compound, symmetry, system, expt., theory, mean atomic volume [Å3/atom]
Mg7YSr3LiN8, P3m1, -, -, DFT (r2SCAN), 13.8
Ni4GeSi7, P-43m, -, -, DFT (PBEsol), 13.3
Bi2YI3, P31m, -, -, r²SCAN+rVV10, 50.2
HgHfO3, R-3c, -, -, hybrid DFT (HSE06), 13.0
MgF2, P-31m, -, MgF2 (P42/mnm): volume = 10.88 Å³/atom (diffraction), HSEsol, 10.5
Re2W10GeSi, Pmma, -, -, DFT (r2SCAN), 15.3
AlW3Hf2, P6_3/mmc, -, -, DFT (r2SCAN), 17.8
Fe2NiAsTe2, P6_3/mmc, -, -, DFT (r2SCAN), 18.3
HgAgTh4, I422, -, -, r²SCAN+rVV10, 28.3
Y3DyS6, P2_1/m, -, -, r²SCAN+rVV10, 22.9
K2BaGa4Si8Te24, P422, -, -, r²SCAN+rVV10, 35.6
PdKRbTeO5, P2_1/m, -, -, DFT (r2SCAN), 15.0
Co4Si, P-1, -, -, DFT (r2SCAN), 10.6
bismuth indate (BiInO3), Pna2_1, -, volume = 13.99 Å³/atom (diffraction), DFT (r2SCAN), 14.2
BeHgTe2, P-42c, -, -, r²SCAN+rVV10, 27.9
Ta12N12H, P-6m2, treated as non-magnetic, -, DFT (r2SCAN), 10.4
Bi3CuP3O12Cl, P2_1/m, -, -, hybrid DFT (HSE06), 17.2
ReZn16P7N24, Pm, -, -, r²SCANh, 10.6
ilmenite sodium bismuthate(V), R-3, -, volume = 14.31 Å³/atom (diffraction), r²SCANh, 14.2
OsRu2W, Cmcm, -, -, DFT (r2SCAN), 14.2
MgBaO2, P3_121, -, -, DFT (r2SCAN), 17.0
silver vanadium trioxide (AgVO3), R3m, -, AgVO3 (C2/c): volume = 14.08 Å³/atom (diffraction), r²SCAN+U, 11.2
ZrSc2YbS6, C2/m, -, -, r²SCAN+rVV10, 22.4
Ba2TlF7, P2_12_12_1, -, -, DFT (r2SCAN), 16.4
KNbO3, P4mm, -, volume = 12.98 Å³/atom (diffraction), DFT (r2SCAN), 13.0
MgPtO4H2, P4_2/m, -, -, DFT (r2SCAN), 10.4
Zn8Ni8B, I4/mmm, -, -, DFT (r2SCAN), 11.5
Ru5Si4, Pnma, -, -, DFT (r2SCAN), 12.6
Nb3Ti2GaO13, P2/m, -, -, DFT (r2SCAN), 12.8
TiFeSr2O6, I4/m, -, -, DFT (r2SCAN), 11.7
Al3NiCoNaSi, P4/nmm, -, -, DFT (r2SCAN), 15.4
WIn2N4, R-3, -, -, DFT (r2SCAN), 16.7